{"compound": "cadmium silicon diphosphide chalcopyrite", "system": "start: r²SCAN, carriers: electrons", "method": "G0W0@r²SCAN, with spin-orbit coupling where it matters, averaged at 300 K", "mean electron mass by G0W0 [mₑ]": 0.42}
{"compound": "CuInSnS4 thiospinel", "space_group": "#74", "method": "HSE", "computed least direct gap [eV]": 1.49, "expt.": "CuInSnS4 (I-4): band gap = 1.4 eV (nanostructure, UV-vis absorption)"}
{"compound": "monoclinic In2Sn3S7", "space_group": "#11", "method": "HSE", "computed band gap [eV]": 1.01}
{"compound": "monoclinic Ga2Te2S", "space_group": "#9", "method": "phonons at Γ and the response to a field (r²SCAN+rVV10)", "static permittivity, as AMSET was given it": 11.5, "polar phonon's effective energy [meV]": 24}
{"compound": "trigonal TlSn2Se3", "space_group": "#164", "method": "r²SCAN+rVV10", "volume [Å³ per atom]": 27.1}
{"compound": "monoclinic RaCuCdF7", "space_group": "#14", "system": "temperature: 300, mass of: Ra, mass: 137.3", "method": "Boltzmann equation in r²SCAN+U, with Ra's mass set to 137.3", "mean width of the phonons, as a share of their frequency, at 300 K by the Boltzmann equation in r2SCAN+U, with one element's mass changed [%]": 5.29, "share of the lattice thermal conductivity that is tunnelling between modes at 300 K by the Boltzmann equation in r2SCAN+U, with one element's mass changed [%]": 43.40, "share of the heat-carrying phonons' scattering that is by four-phonon collisions at 300 K by the Boltzmann equation in r2SCAN+U, with one element's mass changed [%]": 18.7, "free path beyond which half of the heat is carried at 300 K by the Boltzmann equation in r2SCAN+U, with one element's mass changed [nm]": 9.2}
{"compound": "MAX-phase Ti2GaN", "method": "r²SCAN", "resistivity at 300 K of a square wire 8 nm wide in r2SCAN, with any correction for spin-orbit coupling [μΩ cm]": 33.7, "Drude lifetime of the electrons at 300 K [fs]": 15.7, "phonon-limited resistivity at 77 K by Ziman's formula in r2SCAN, with any correction for spin-orbit coupling [μΩ cm]": 2.07, "plasma energy in r2SCAN [eV]": 3.77, "rise of the phonon-limited resistivity with temperature at 300 K in r2SCAN, with any correction for spin-orbit coupling [% per K]": 0.423, "ratio of the highest to the lowest resistivity by direction in r2SCAN, with any correction for spin-orbit coupling": 1.14}
{"compound": "(331)-oriented monoclinic Zr5N2 surface", "space_group": "#15", "method": "r²SCAN", "surface energy [J/m²]": 2.08}
{"compound": "orthorhombic FeCo3Ge", "space_group": "#63", "method": "r²SCAN", "energy of formation [eV per atom]": -0.13}
{"compound": "(001)-oriented tetragonal CuCd2GaSe4 surface", "space_group": "#121", "method": "r²SCAN", "surface energy [J/m²]": 0.54}
{"compound": "tetragonal KSn", "space_group": "#142", "system": "temperature: 600, carriers: holes, doping: 19", "method": "AMSET, without screening, in r²SCAN with spin-orbit coupling", "mobility of holes at 600 K by AMSET [cm²/(V s)]": 6, "Seebeck coefficient with 10¹⁹ holes per cm³ at 600 K by AMSET [μV/K]": 360, "peak power factor with holes at 600 K by AMSET [μW/(cm K²)]": 2.4}
{"compound": "(001)-oriented tetragonal Tc2Al surface", "space_group": "#139", "method": "GGA-PBEsol", "surface energy [J/m²]": 2.86}